First-principles data

A sheet of ordered In0.5Ga0.5S0.5Te0.5 was studied in SOGGA, where its theoretical width of the largest electronic gap close to E_F equals 1.509 eV and its theoretical HOMO-LUMO energy gap ΔE_HL equals 1.509 eV.

Within RS-DDH, a neutral native O interstitial (O_i) in ordered Ba0.5Sr0.5Al2O4 (Imm2, #44) (cell size N_atoms = 28) is found to have a theoretical width of the largest electronic gap close to E_F of 7.724 eV and a theoretical HOMO-LUMO energy gap ΔE_HL of 7.724 eV.

Within optB88-vdW, ZrSe2Br2 (P-1, #2) is found to have a theoretical width of the largest electronic gap close to E_F of 1.208 eV and a theoretical HOMO-LUMO energy gap ΔE_HL of 1.208 eV.

Within r2SCAN+D3(BJ), strontium yttrium oxide (SrY2O4) (Cmcm, #63) is found to have a theoretical width of the largest electronic gap close to E_F of 3.674 eV and a theoretical HOMO-LUMO energy gap ΔE_HL of 3.674 eV. Experimentally, SrY2O4 (Pnma) has a band gap of 6.1 eV (vacuum-ultraviolet reflectance).

Within rev-vdW-DF2, Al7P3As4 (R3m, #160) is found to have a theoretical width of the largest electronic gap close to E_F of 1.360 eV and a theoretical HOMO-LUMO energy gap ΔE_HL of 1.360 eV.

MgSc2GeO6 (R3) was studied in vdW-DF3-opt1, where its theoretical width of the largest electronic gap close to E_F equals 4.396 eV and its theoretical HOMO-LUMO energy gap ΔE_HL equals 4.396 eV.

Within hybrid DFT (HSE06), a Mn atom occupying a Sn lattice site (MnSn) in LiNbO3-type zinc metastannate (R3c, #161) (1-in-8 replacement) is found to have a theoretical width of the largest electronic gap close to E_F of 3.470 eV, a theoretical HOMO-LUMO energy gap ΔE_HL of 3.470 eV, a total spin magnetic moment of the cell of 3 Bohr magnetons and a highest spin magnetic moment among all atomic sites of 2.836 Bohr magnetons. In experiments on undoped ZnSnO3 (R3c), the band gap is 3.4 eV.

Sc3InAl2N6 (Cm, #8) was studied in HSEsol, where its theoretical width of the largest electronic gap close to E_F equals 2.379 eV and its theoretical HOMO-LUMO energy gap ΔE_HL equals 2.379 eV.

Within DFT (PBEsol), a neutral Ga vacancy (VGa) in SrGa2B2O7 (Cmcm, #63) (cell size N_atoms = 48) is found to have a theoretical width of the largest electronic gap close to E_F of 3.571 eV and a theoretical HOMO-LUMO energy gap ΔE_HL of 0.069 eV.

Mg2PbSnSe4 (Pmm2, #25) was studied in DFT (PBEsol), where its theoretical width of the largest electronic gap close to E_F equals 0.587 eV and its theoretical HOMO-LUMO energy gap ΔE_HL equals 0.587 eV.

Within hybrid DFT (HSE06), Cd substituting for Tl (6-fold site) in Nb2Tl5S4Cl9 (Immm) (1 in 10) is found to have a theoretical width of the largest electronic gap close to E_F of 2.029 eV, a theoretical HOMO-LUMO energy gap ΔE_HL of 0.028 eV and a highest spin magnetic moment among all atomic sites of 0.071 Bohr magnetons.

Within hybrid DFT (HSE06), Pb7S2Se3Te2 (P-1, #2) is found to have a theoretical width of the largest electronic gap close to E_F of 0.871 eV and a theoretical HOMO-LUMO energy gap ΔE_HL of 0.871 eV.